Calculated properties

ScAlN$_{2}$ [P-3m1, #164] (shear strain of +5.4% between the [1-100] and [0001] directions) was studied in GGA-PBEsol, where its elastic strain energy equals 14.52 meV/atom and its shear stress component equals 8.800 GPa.
Co4N [Pm-3m] (spins ferromagnetic) was studied in vdW-DF-cx, where its cell volume per atom equals 10 Å3/atom.
Within GGA-PBE, HfWO5 [Pm] (+2% biaxial strain in the (100) plane) is found to have a unit cell dimension a of 3.890 angstrom, a b-axis length of 3.902 angstrom, a c-axis lattice parameter of 6.793 angstrom, a calculated density of 7.272 g cm⁻³, a mean nearest-neighbour distance of 1.917 angstrom and a d$_{min}$(W–first shell) of 1.801 angstrom.
Within DFT-LDA, a nanosheet of BiSbSTe$_{2}$ is found to have a formation enthalpy of -0.2 eV per atom.
Within WC, GeZr2TiO8 [I-4] (on the lattice of HfZr2TiO8) is found to have a hole effective mass (harmonic mean over directions) of 2.148 m_e.
Within GGA-PBE, HfO$_{2}$ [Pbcn, #60] (at 6 gigapascals) is found to have a cell volume per atom of 12 Å3/atom. As measured, HfO2 (P21/c) at ambient pressure has a volume of 11.53 Å³/atom (diffraction).
Within r²SCAN, IrWO$_{5}$ [Amm2, #38] ([010] axis strained uniaxially by +2%) is found to have a mean density of states in a window of roughly ±0.2 eV centred on E$_{F}$ of 0.230 states/eV per atom, an elastic strain energy of 6.243 meV/atom and a uniaxial stress (tension positive) of 7.678 GPa.
hexagonal BN ([1-100] axis strained uniaxially by -0.8%) was studied in SCAN (remark: doubtful), where its hole effective mass (harmonic mean over directions) equals 1.183 m_e.
Within LDA+U, BiCoO$_{2}$S [Pmm2, #25] (remark: not the ground state) is found to have a mean density of states in a window of roughly ±0.2 eV centred on E$_{F}$ of 0.310 states/eV per atom, a spin polarization P close to the Fermi level of -29.97 % and a maximum spin magnetic moment on a single atom of 1.982 μB.
tetragonal perovskite BaTiO$_{3}$ was studied in HSE, where its theoretical direct gap E$_{g}$,dir equals 3.614 eV. Experimentally, it has a smallest direct gap of 3.13 eV (tetragonal, single crystal, 298 K, from k^2 extrapolation, optical absorption edge).
Ta3Ir3Ge2Si [P-6] was studied in GGA-PBE (remark: doubtful: it includes the strain energy of another functional's geometry), where its formation enthalpy equals -0.5 eV per atom.
Within GGA-PBEsol, LaTa3O9 [C2/m] (-1.6% uniaxial strain along [001]) is found to have a longest La bond length in the first coordination shell of 2.784 angstrom and an avg. transverse strain ε$_{T}$ of 0.598 %.
CdZnTe$_{2}$ [P3m1, #156] (+0.75% (0001) biaxial strain) was studied in PBEsol+D3, where its cell volume per atom equals 30 Å3/atom.
BaSr$_{2}$Sn$_{3}$O$_{9}$ [P-3m1, #164] was studied in HSE, where its theoretical direct gap E$_{g}$,dir equals 2.699 eV.
Within SCAN, SnSi$_{9}$C$_{2}$ [Cm, #8] (remark: doubtful: it includes the strain energy of another functional's geometry) is found to have a formation enthalpy of 0.2 eV per atom.
Within DFT-LDA, trigonal Te [P3221] (-4.5% uniaxial strain along [1-100]) is found to have a lowest optical phonon frequency at Γ (imaginary shown as negative) of 75.08 1/cm.
GaP [R-3m] was studied in GFN1-xTB (tight binding), where its cell volume per atom equals 24 Å3/atom. In the lab, GaP (F-43m) shows a volume of 20.24 Å³/atom (diffraction).
hexagonal CdTe (+2% (0001) biaxial strain) was studied in GGA-PBE, where its cell volume per atom equals 37 Å3/atom. Experiment gives unstrained CdTe (F-43m) a volume of 34.01 Å³/atom (diffraction).
RhCuAl$_{2}$ [Fm-3m, #225] was studied in PET-OMat-S (machine-learned potential), where its isotropic aggregate V$_{P}$ equals 5.682 km s⁻¹, its shear sound speed (polycrystalline) equals 2.739 km s⁻¹ and its Θ$_{D}$ (elastic) equals 385.4 K.
Within PET-OMAD-S (machine-learned potential), TaWO5 [Amm2] is found to have a cell volume per atom of 13 Å3/atom.
Be$_{3}$HgS$_{2}$Te$_{2}$ [R3m, #160] was studied in vdW-DF-cx, where its theoretical direct gap E$_{g}$,dir equals 0.986 eV.
ZrN [P-6m2, #187] was studied in PET-OMat-S (machine-learned potential), where its relative energy E$_{rel}$ (reference: P63/mmc structure) equals 336.3 meV/atom.
Within HSEsol, a sheet of AgBiPCl (+1% biaxial strain in its plane) (remark: doubtful) is found to have an ionization potential of 4.6 eV.
Within GGA-PBEsol, CsCl-type TlBr [Pm-3m, #221] is found to have a theoretical band gap of 1.5 eV. Measurements on TlBr (Pm-3m) find a band gap of 2.68 eV (CsCl type).